DFT results

We ran DFT-PBEsol on intermetallic Ir2Pd in I4/mmm, no. 139 (under biaxial strain of +1.6% in the (001) plane) (remark: without LO-TO splitting) and found that its highest optical phonon frequency at Γ is 195 cm⁻¹.
We ran MACE-MPA-0 (machine-learned potential) on yttrium indium aluminum nitride (YInAlN3) in Imm2, no. 44 (remark: without LO-TO splitting) and found that its highest optical phonon frequency at Γ is 548 cm⁻¹.
When GeBi2Se2Te2 in I-4m2 is calculated with PET-OMat-S (machine-learned potential) (remark: without LO-TO splitting), the highest optical phonon frequency at Γ is 140 cm⁻¹.
We ran Stillinger-Weber (force field) on a sheet of WSeTe (+4.8% biaxial strain in its plane) (remark: without LO-TO splitting) and found that its highest optical phonon frequency at Γ is 345 cm⁻¹.
We ran PBE+D3(BJ) on hafnium zirconium sulfide (Hf2ZrS6) in C2/m, no. 12 (under biaxial strain of -1.5% in the (001) plane) (remark: without LO-TO splitting) and found that its highest optical phonon frequency at Γ is 334 cm⁻¹.
We ran PW91 on rock salt titanium nitride (remark: without LO-TO splitting) and found that its highest optical phonon frequency at Γ is 506 cm⁻¹.
We ran SevenNet-l3i5+D3(BJ) (machine-learned potential) on ZrPtP2F2 in Pm (remark: doubtful: it relaxed to a cell whose proportions differ from the given one's by over 8%; without LO-TO splitting) and found that its highest optical phonon frequency at Γ is 563 cm⁻¹.
When a two-dimensional (2D) nanosheet of InTe (indium monotelluride) is calculated with PET-OMAD-S+D3(BJ) (machine-learned potential) (remark: without LO-TO splitting), the highest optical phonon frequency at Γ is 209 cm⁻¹.
When hexagonal close-packed rhodium (uniaxially strained by +2.4% along [11-20]) is calculated with MEAM (force field) (remark: without LO-TO splitting), the highest optical phonon frequency at Γ is 318 cm⁻¹.
We ran PET-OMAD-S (machine-learned potential) on Ta2O5 (tantalum pentoxide) in Cmmm, no. 65 (uniaxially strained by +2% along [010]) (remark: without LO-TO splitting) and found that its highest optical phonon frequency at Γ is 797 cm⁻¹.
When BiAg2SbS4 in C2/m, no. 12 is calculated with PET-OMat-S+D3(BJ) (machine-learned potential) (remark: without LO-TO splitting), the highest optical phonon frequency at Γ is 257 cm⁻¹.
We ran DFT-PBEsol on SrAgNiAs2 in I-4m2 (+2% biaxial strain in the (001) plane) (remark: without LO-TO splitting) and found that its highest optical phonon frequency at Γ is 217 cm⁻¹.
When a two-dimensional (2D) nanosheet of BiSbSe3 (isotropic in-plane strain of -1%) is calculated with DFT-PBEsol (remark: without LO-TO splitting), the highest optical phonon frequency at Γ is 206 cm⁻¹.
We ran DFT-PBE on Ga2O3 in R3m (on the lattice of Al2O3) (remark: without LO-TO splitting) and found that its highest optical phonon frequency at Γ is 840 cm⁻¹. Experimentally, unstrained Ga2O3 (beta, monoclinic, C2/m) has a highest zone-centre phonon of 767.3 cm⁻¹ (293 K, polarized micro-Raman).
We ran DFT-PBEsol on B2 CoFe in Pm-3m (remark: without LO-TO splitting) and found that its highest optical phonon frequency at Γ is 249 cm⁻¹.
We ran DFT (LDA) on matlockite (PbFCl) in P4/nmm, no. 129 (under biaxial strain of -0.75% in the (001) plane) (remark: without LO-TO splitting) and found that its highest optical phonon frequency at Γ is 308 cm⁻¹.
We ran DFT (r2SCAN) on smithsonite (zinc carbonate) (+1.6% (0001) biaxial strain, out-of-plane dimension fixed) (remark: without LO-TO splitting) and found that its highest optical phonon frequency at Γ is 1394 cm⁻¹. When unstrained ZnCO3 (R-3c) is measured, the highest zone-centre phonon is 1408 cm⁻¹ (powder, Raman).
We ran DFT-PBEsol on FeSi-type cobalt monogermanide (at p = 8 GPa) (remark: without LO-TO splitting) and found that its highest optical phonon frequency at Γ is 318 cm⁻¹.
When LaCoAl2 in Cmmm is calculated with PET-OMat-S (machine-learned potential) (remark: without LO-TO splitting), the highest optical phonon frequency at Γ is 352 cm⁻¹.
When hafnium tantalum carbide (HfTa3C4) in Pm-3m, no. 221 (at p = 5 GPa) is calculated with PET-OMAD-S (machine-learned potential) (remark: without LO-TO splitting), the highest optical phonon frequency at Γ is 675 cm⁻¹.
When GeSiN2O in Cm, no. 8 (under biaxial strain of -1.5% in the (100) plane) is calculated with DFT-PBEsol (remark: without LO-TO splitting), the highest optical phonon frequency at Γ is 974 cm⁻¹.
When intermetallic TiW in P21/m, no. 11 (+1.5% (001) biaxial strain, out-of-plane dimension fixed) is calculated with DFT (r2SCAN) (remark: without LO-TO splitting), the highest optical phonon frequency at Γ is 257 cm⁻¹.
We ran DFT-PBEsol on α-zirconium (remark: without LO-TO splitting) and found that its highest optical phonon frequency at Γ is 162 cm⁻¹.
We ran PET-OMAD-S (machine-learned potential) on indium aluminum antimonide (InAlSb2) in P3m1, no. 156 (uniaxially strained by -1% along [11-20]) (remark: without LO-TO splitting) and found that its highest optical phonon frequency at Γ is 298 cm⁻¹.